| Compound | Space group | Theory | Result | lab value |
|---|---|---|---|---|
| Fe | Im-3m, #229 | PBE | C12 135.7 GPa; C44 79.83 GPa; largest on-site spin moment 2.251 μB; Poisson's ratio from the Hill-averaged bulk and shear moduli 0.323; isotropic aggregate VP 5.741 km s⁻¹; polycrystalline transverse sound velocity 2.933 km s⁻¹ | C12 146 GPa (single crystal, derived from measured Young's and shear moduli), C44 116.5 GPa (single crystal, 298 K, adiabatic), ordered moment 2.18 μB (for Fe, net of 3d and 4s parts, neutron diffraction), Poisson's ratio 0.29 (Armco iron), longitudinal speed of sound 5950 m/s (293 K), transverse speed of sound 3.23 km/s (293 K, isotropic solid) |
| Ni | Fm-3m | PBEsol | C12 183.7 GPa; C44 145.1 GPa; largest on-site spin moment 0.650 μB | C12 152 GPa (fcc, single crystal), C44 125 GPa (single crystal, 300 K), ordered moment 0.6 μB (fcc, for Ni, 0 K, neutron diffraction) |
| Co | Fm-3m, #225 | PBEsol | C12 196.9 GPa; C44 164.1 GPa; largest on-site spin moment 1.584 μB; Poisson's ratio from the Hill-averaged bulk and shear moduli 0.294; isotropic aggregate VP 6.477 km s⁻¹; polycrystalline transverse sound velocity 3.496 km s⁻¹ | C12 160 GPa (298 K), C44 92 GPa (298 K), Poisson's ratio 0.337 (β (fcc), 298 K); Co (P63/mmc): transverse speed of sound 3.04 km/s; Co (cubic close-packed (fcc), nanocrystalline, Fm-3m): ordered moment 1.8 μB (film, 21.6 nm, for Co, 300 K, SQUID magnetometry); Co (fcc + hcp): longitudinal speed of sound 5.749 km/s (polycrystal, cast, mixed 33% fcc and 67% hcp) |